DFT results

LDA predicts that Sn2OF2 [C2/m] has a cell volume per atom of 17.2 Å³ per atom. Measurements on Sn2OF2 (C2/m) find a volume of 18.87 Å³/atom (diffraction).